Computed values

With PBEsol, we obtain for AuTaTi₂ (Ama2, orthorhombic) a GH of 95.04 GPa, a Young's modulus (Voigt–Reuss–Hill average) of 242.0 GPa, a ν (Hill average) of 0.273, a longitudinal sound velocity vl (polycrystalline) of 5.042 km s⁻¹, a S-wave velocity of the polycrystalline material of 2.818 km s⁻¹ and a ΘD (elastic) of 367.4 K. With PET-OMAD-S (machine-learned potential), we obtain for In₂Cu₆N (Fm-3m, cubic) a GH of 31.01 GPa, a Young's modulus (Voigt–Reuss–Hill average) of 85.78 GPa, a c11 of 167.5 GPa, a c12 of 99.58 GPa, a c44 of 29.20 GPa and a ν (Hill average) of 0.383. With PET-MAD-S 1.6 (machine-learned potential), we obtain for ordered Cs₀.₅Na₀.₅MgSb₀.₅As₀.₅ (Imm2, orthorhombic) a GH of 12.22 GPa, a Young's modulus (Voigt–Reuss–Hill average) of 30.73 GPa, a maximum phonon frequency at Γ (simulation cell) of 330.5 cm-1, an excess enthalpy over a mechanical mixture of P4mm CsNaMg₂Sb₂ and P4mm CsNaMg₂As₂ of 6.672 meV atom⁻¹, a ν (Hill average) of 0.257 and a longitudinal sound velocity vl (polycrystalline) of 3.258 km s⁻¹. With PBEsol, we obtain for SnCd₅S₄Se₂ (P-3m1, trigonal) a GH of 32.65 GPa, a Young's modulus (Voigt–Reuss–Hill average) of 85.56 GPa, a c11 of 117.8 GPa, a c12 of 53.18 GPa, a c13 of 55.96 GPa and a c33 of 111.4 GPa. Calculations on V₂NbSiC₄ (P3m1, trigonal) with MACE-MPA-0 (machine-learned potential) yield a GH of 45.53 GPa, a Young's modulus (Voigt–Reuss–Hill average) of 124.5 GPa, a c11 of 245.3 GPa, a c12 of 128.0 GPa, a c13 of 126.0 GPa and a c33 of 176.1 GPa. With PET-OMat-S (machine-learned potential), we obtain for InMoO₄ (I4₁md, tetragonal) a GH of 68.20 GPa, a Young's modulus (Voigt–Reuss–Hill average) of 181.1 GPa, a c11 of 344.3 GPa, a c12 of 32.58 GPa, a c13 of 128.4 GPa and a c33 of 314.1 GPa. Calculations on ScSn₂SbS₅ (R3m, rhombohedral) with r2SCAN+rVV10 yield a GH of 16.21 GPa, a Young's modulus (Voigt–Reuss–Hill average) of 41.10 GPa, a c11 of 83.93 GPa, a c12 of 29.28 GPa and a c13 of 16.11 GPa. Calculations on Ti₆SeO₅ (P-62m, hexagonal) with HSE06 yield a GH of 143.3 GPa, a Young's modulus (Voigt–Reuss–Hill average) of 354.0 GPa, a maximum phonon frequency at Γ (simulation cell) of 498.7 cm-1, an excess enthalpy over a mechanical mixture of P-6m2 TiO and P-6m2 TiSe of 256.0 meV atom⁻¹, a ν (Hill average) of 0.235 and a longitudinal sound velocity vl (polycrystalline) of 8.471 km s⁻¹. Calculations on Rb₄Br₂IClF₄ (Amm2, orthorhombic) with PBEsol yield a GH of 7.29 GPa, a Young's modulus (Voigt–Reuss–Hill average) of 19.43 GPa, a ν (Hill average) of 0.333, a longitudinal sound velocity vl (polycrystalline) of 2.755 km s⁻¹ and a S-wave velocity of the polycrystalline material of 1.379 km s⁻¹. With PET-OMat-S+D3(BJ) (machine-learned potential), we obtain for AgGaP2Se2S4 (P1) a GH of 13.75 GPa, a Young's modulus (Voigt–Reuss–Hill average) of 35.53 GPa, a maximum phonon frequency at Γ (simulation cell) of 534.8 cm-1, an excess enthalpy over a mechanical mixture of C2 AgGaP₂S₆ and C2 AgGaP₂Se₆ of 2.886 meV atom⁻¹ and a ν (Hill average) of 0.293. Calculations on Mg₂GeTe₄ (I-42m, tetragonal) with PBEsol yield a GH of 7.93 GPa, a Young's modulus (Voigt–Reuss–Hill average) of 21.25 GPa, a c11 of 34.21 GPa, a c12 of 12.58 GPa and a c13 of 20.42 GPa. Calculations on InKRb₂I₃Br (Pm, monoclinic) with PET-OMat-S (machine-learned potential) yield a GH of 5.14 GPa, a Young's modulus (Voigt–Reuss–Hill average) of 13.26 GPa, a maximum phonon frequency at Γ (simulation cell) of 103.3 cm-1, an excess enthalpy over a mechanical mixture of P2/m Rb₂KInBr₄ and P2/m Rb₂KInI₄ of 3.103 meV atom⁻¹, a ν (Hill average) of 0.289 and a longitudinal sound velocity vl (polycrystalline) of 2.230 km s⁻¹. Calculations on Ga₂Te₃ (Imm2, orthorhombic) with PET-OMAD-S (machine-learned potential) yield a GH of 18.79 GPa, a Young's modulus (Voigt–Reuss–Hill average) of 45.61 GPa, a ν (Hill average) of 0.214, a longitudinal sound velocity vl (polycrystalline) of 3.007 km s⁻¹, a S-wave velocity of the polycrystalline material of 1.815 km s⁻¹ and a ΘD (elastic) of 191.4 K. Measurements on Ga2Te3 (zinc-blende, F-43m) find a Debye temperature of 245 K (polycrystal, from elastic constants, sound velocities). Calculations on ScYP₂ (R-3m, rhombohedral) with PET-OMAD-S (machine-learned potential) yield a GH of 60.42 GPa, a Young's modulus (Voigt–Reuss–Hill average) of 148.6 GPa, a c11 of 167.6 GPa, a c12 of 46.58 GPa, a c13 of 61.09 GPa and a c33 of 150.6 GPa. With PET-OMat-S (machine-learned potential), we obtain for Al₂Cu₂NiRhHf₂ (P-4m2, tetragonal) a GH of 33.79 GPa, a Young's modulus (Voigt–Reuss–Hill average) of 94.30 GPa, a c11 of 201.4 GPa, a c12 of 110.2 GPa, a c13 of 138.3 GPa and a c33 of 177.4 GPa. With PET-OMat-S (machine-learned potential), we obtain for ordered Ba₀.₅Sr₀.₅AuP (Imm2, orthorhombic) a GH of 30.75 GPa, a Young's modulus (Voigt–Reuss–Hill average) of 78.38 GPa, a ν (Hill average) of 0.275, a longitudinal sound velocity vl (polycrystalline) of 3.631 km s⁻¹, a S-wave velocity of the polycrystalline material of 2.024 km s⁻¹ and a ΘD (elastic) of 229.1 K. Calculations on Y2Ga2Se (R-3m) with PET-OMat-S (machine-learned potential) yield a GH of 49.09 GPa, a Young's modulus (Voigt–Reuss–Hill average) of 118.3 GPa, a c11 of 153.4 GPa, a c12 of 36.22 GPa, a c13 of 38.50 GPa and a c33 of 87.93 GPa. Calculations on Nb₃C₂P (P6₃/mmc, hexagonal) with PET-MAD-S 1.6 (machine-learned potential) yield a GH of 129.7 GPa, a Young's modulus (Voigt–Reuss–Hill average) of 325.2 GPa, a c11 of 356.7 GPa, a c12 of 137.7 GPa, a c13 of 152.8 GPa and a c33 of 381.6 GPa. With PET-OMat-S (machine-learned potential), we obtain for VWPt6 (P-6m2) a GH of 93.48 GPa, a Young's modulus (Voigt–Reuss–Hill average) of 250.2 GPa, a c11 of 397.4 GPa, a c12 of 194.3 GPa, a c13 of 179.7 GPa and a c33 of 416.2 GPa. Calculations on HfCu₂Ba₂Se₄S (Cm, monoclinic) with PBEsol yield a GH of 27.41 GPa, a Young's modulus (Voigt–Reuss–Hill average) of 69.98 GPa, a maximum phonon frequency at Γ (simulation cell) of 302.8 cm-1, an excess enthalpy over a mechanical mixture of C2/m Ba₂Cu₂HfS₅ and C2/m Ba₂Cu₂HfSe₅ of 7.589 meV atom⁻¹, a ν (Hill average) of 0.277 and a longitudinal sound velocity vl (polycrystalline) of 3.676 km s⁻¹. Calculations on ordered LiInSe₁.₅Te₀.₅ (C2, monoclinic) with PET-MAD-S 1.6 (machine-learned potential) yield a GH of 14.47 GPa, a Young's modulus (Voigt–Reuss–Hill average) of 37.59 GPa, a ν (Hill average) of 0.299, a longitudinal sound velocity vl (polycrystalline) of 3.338 km s⁻¹, a S-wave velocity of the polycrystalline material of 1.788 km s⁻¹ and a ΘD (elastic) of 196.0 K. Calculations on Cu₅Co₄ (I4/mmm, tetragonal) with EAM (force field) yield a GH of 60.53 GPa, a Young's modulus (Voigt–Reuss–Hill average) of 157.8 GPa, a c11 of 240.3 GPa, a c12 of 49.93 GPa, a c13 of 112.1 GPa and a c33 of 174.0 GPa. Calculations on Mo₂TaTi₂ (R-3m, rhombohedral) with EAM (force field) yield a GH of 70.87 GPa, a Young's modulus (Voigt–Reuss–Hill average) of 186.1 GPa, a c11 of 276.4 GPa, a c12 of 121.5 GPa, a c13 of 98.33 GPa and a c33 of 300.6 GPa. Calculations on GaSb-I with PET-OMAD-S (machine-learned potential) yield a GH of 26.31 GPa, a Young's modulus (Voigt–Reuss–Hill average) of 66.75 GPa, a c11 of 71.03 GPa, a c12 of 36.57 GPa, a c44 of 34.94 GPa and a ν (Hill average) of 0.269. Experiment gives it a shear modulus of 35.4 GPa (zincblende, isotropic polycrystal average), a Young's modulus of 88 GPa (zincblende, isotropic polycrystal average), a C11 of 88.5 GPa (ZnS type, single crystal, adiabatic), a C12 of 40.27 GPa (zinc blende, 300 K), a C44 of 43.2 GPa (300 K) and a Poisson's ratio of 0.3 (sphalerite). With SevenNet-l3i5 (machine-learned potential), we obtain for MgRh2PdB (P4/mmm) a GH of 47.53 GPa, a Young's modulus (Voigt–Reuss–Hill average) of 130.3 GPa, a c11 of 292.1 GPa, a c12 of 121.1 GPa, a c13 of 106.9 GPa and a c33 of 259.1 GPa. Calculations on Tl₃ClBr₂ (P-3m1, trigonal) with LDA yield a GH of 8.82 GPa, a Young's modulus (Voigt–Reuss–Hill average) of 24.01 GPa, a c11 of 41.44 GPa, a c12 of 18.14 GPa and a c13 of 26.77 GPa. With PBEsol, we obtain for SrLiP (Cmcm, orthorhombic) a GH of 39.22 GPa, a Young's modulus (Voigt–Reuss–Hill average) of 92.42 GPa, a maximum phonon frequency at Γ (simulation cell) of 419.9 cm-1, a ν (Hill average) of 0.178, a longitudinal sound velocity vl (polycrystalline) of 5.575 km s⁻¹ and a S-wave velocity of the polycrystalline material of 3.489 km s⁻¹. Calculations on SnAuCu (I4mm, tetragonal) with SevenNet-0 (machine-learned potential) yield a GH of 8.99 GPa, a Young's modulus (Voigt–Reuss–Hill average) of 26.17 GPa, a c11 of 94.89 GPa, a c12 of 84.28 GPa, a c13 of 98.11 GPa and a c33 of 179.5 GPa. Calculations on Bi₂MgSrK₂ (P-4m2, tetragonal) with PBEsol yield a GH of 9.82 GPa, a Young's modulus (Voigt–Reuss–Hill average) of 25.02 GPa, a c11 of 35.60 GPa, a c12 of 9.25 GPa and a c13 of 11.37 GPa. With PET-OMat-S (machine-learned potential), we obtain for ordered CsPbBr₀.₅Cl₂.₅ (Cm, monoclinic) a GH of 6.88 GPa, a Young's modulus (Voigt–Reuss–Hill average) of 18.16 GPa, a maximum phonon frequency at Γ (simulation cell) of 209.5 cm-1, an excess enthalpy over a mechanical mixture of Cmcm CsPbBr₃ and Cmcm CsPbCl₃ of 0.189 meV atom⁻¹, a ν (Hill average) of 0.320 and a longitudinal sound velocity vl (polycrystalline) of 2.470 km s⁻¹. With PET-OMAD-S (machine-learned potential), we obtain for SnCd₄Se₂Te₃ (R3m, rhombohedral) a GH of 22.68 GPa, a Young's modulus (Voigt–Reuss–Hill average) of 59.85 GPa, a c11 of 84.93 GPa, a c12 of 37.44 GPa, a c13 of 43.71 GPa and a c33 of 77.07 GPa. Calculations on HfTiNS (R3m) with MACE-MPA-0 (machine-learned potential) yield a GH of 96.91 GPa, a Young's modulus (Voigt–Reuss–Hill average) of 243.8 GPa, a c11 of 301.2 GPa, a c12 of 95.69 GPa, a c13 of 109.3 GPa and a c33 of 277.8 GPa.